Calculated properties

PBE+U run on orthorhombic magnesium cobalt manganese oxide (MgCo2Mn2O8) in Imm2, no. 44 finished: unit cell dimension a = 5.776 Å, b lattice parameter = 5.837 Å, c-axis length = 8.143 Å
DFT-PBEsol run on hexagonal LiZnSb finished: unit cell dimension a = 4.396 Å, c-axis length = 7.109 Å, ρ = 5.418 g/cc, average nearest-neighbour interatomic distance = 2.710 Å [experiment: a = 4.42 Å, density 5.222 g/cm³ (GaGeLi type)]
DFT-r2SCAN run on tetragonal ordered PbHf0.5Zr0.5O3 in I4mm, no. 107 finished: unit cell dimension a = 5.835 Å, c-axis length = 8.451 Å, ρ = 9.005 g/cc, average nearest-neighbour interatomic distance = 2.134 Å, shortest bond length from Hf to its first coordination sphere = 1.974 Å, longest center-to-vertex distance in the Hf coordination polyhedron = 2.228 Å
DFT-PBE run on monoclinic Ga5AlPAs5 in Pm, no. 6 finished: unit cell dimension a = 6.984 Å, b lattice parameter = 4.038 Å, c-axis length = 9.880 Å, ρ = 4.655 g/cc, average nearest-neighbour interatomic distance = 2.454 Å, lattice parameter β (conventional cell) = 90.07 deg
rVV10 run on Au2Bi2PNCl2 in R3m finished: unit cell dimension a = 4.003 Å, c-axis length = 43.07 Å, ρ = 7.733 g/cc, average nearest-neighbour interatomic distance = 2.509 Å, shortest bond length from Au to its first coordination sphere = 2.313 Å, longest center-to-vertex distance in the Au coordination polyhedron = 2.470 Å
r2SCAN+D3(BJ) run on monoclinic ordered W0.5Mo0.5SSe in Cm, no. 8, -0.75% (100) biaxial strain finished: unit cell dimension a = 12.93 Å, b lattice parameter = 3.212 Å, c-axis length = 11.12 Å, ρ = 7.294 g/cc, average nearest-neighbour interatomic distance = 2.436 Å, shortest bond length from S to its first coordination sphere = 2.385 Å
DFT-PBEsol run on ZrW3TiC5 in R3m, +2.4% biaxial strain in the (0001) plane finished: unit cell dimension a = 3.189 Å, c-axis length = 37.22 Å, ρ = 11.41 g/cc, average nearest-neighbour interatomic distance = 2.198 Å, shortest bond length from Zr to its first coordination sphere = 2.276 Å, longest center-to-vertex distance in the Zr coordination polyhedron = 2.334 Å
PBE+D3(BJ) run on trigonal In2PI in P3m1, no. 156, P = 1.5 GPa finished: unit cell dimension a = 4.042 Å, c-axis length = 23.09 Å, ρ = 5.906 g/cc, average nearest-neighbour interatomic distance = 2.843 Å, shortest bond length from In to its first coordination sphere = 2.467 Å, longest center-to-vertex distance in the In coordination polyhedron = 3.163 Å
DFT (LDA) run on tetragonal lanthanum ruthenium aluminum oxide (La2RuAlO6) in P4/mmm, no. 123, P = 8 GPa finished: unit cell dimension a = 5.367 Å, c-axis length = 3.741 Å, ρ = 7.733 g/cc, average nearest-neighbour interatomic distance = 2.007 Å, shortest bond length from O to its first coordination sphere = 1.826 Å, longest center-to-vertex distance in the O coordination polyhedron = 1.969 Å
DFT (LDA) run on orthorhombic W-Mo-Ir-Ag compound WMoIrAg in Pmm2, no. 25, +1.6% uniaxial strain parallel to [100] finished: unit cell dimension a = 2.781 Å, b lattice parameter = 4.429 Å, c-axis length = 4.867 Å, ρ = 16.06 g/cc, average nearest-neighbour interatomic distance = 2.732 Å, shortest bond length from Mo to its first coordination sphere = 2.727 Å
DFT (LDA) run on γ-TiH in P42/mmc, at 5 GPa finished: unit cell dimension a = 2.842 Å, c-axis length = 4.511 Å, ρ = 4.454 g/cc, average nearest-neighbour interatomic distance = 1.814 Å, shortest bond length from Ti to its first coordination sphere = 1.814 Å, longest center-to-vertex distance in the Ti coordination polyhedron = 1.814 Å
DFT-PBE run on PbGe2Se3 in P-3m1, +0.8% biaxial strain in the (0001) plane finished: unit cell dimension a = 4.155 Å, c-axis length = 10.13 Å, ρ = 6.460 g/cc, average nearest-neighbour interatomic distance = 2.900 Å, shortest bond length from Se to its first coordination sphere = 2.864 Å, longest center-to-vertex distance in the Se coordination polyhedron = 3.077 Å
DFT-PBEsol run on In4GaAs2Sb3 in Cm finished: unit cell dimension a = 14.67 Å, b lattice parameter = 4.444 Å, c-axis length = 10.86 Å, ρ = 5.638 g/cc, average nearest-neighbour interatomic distance = 2.626 Å, lattice parameter β (conventional cell) = 119.7 deg
DFT-PBE run on cubic ordered MnHg0.5Cd0.5 in Fm-3m, no. 225, +1.2% uniaxial strain parallel to [111] finished: unit cell dimension a = 6.604 Å, ρ = 9.754 g/cc, average nearest-neighbour interatomic distance = 2.851 Å, shortest bond length from Mn to its first coordination sphere = 2.850 Å, longest center-to-vertex distance in the Mn coordination polyhedron = 2.887 Å, avg. transverse strain εT = -0.204 %
DFT-PBE run on monoclinic ordered Sn1.5Ge0.5SiN4 in Pm, no. 6, +1.6% (010) biaxial strain finished: unit cell dimension a = 8.499 Å, b lattice parameter = 3.182 Å, c-axis length = 8.566 Å, ρ = 4.918 g/cc, average nearest-neighbour interatomic distance = 1.858 Å, shortest bond length from Si to its first coordination sphere = 1.742 Å
DFT-r2SCAN run on orthorhombic Hf2CSi in Imm2, no. 44 finished: unit cell dimension a = 3.106 Å, b lattice parameter = 7.551 Å, c-axis length = 4.954 Å, ρ = 11.35 g/cc, average nearest-neighbour interatomic distance = 2.242 Å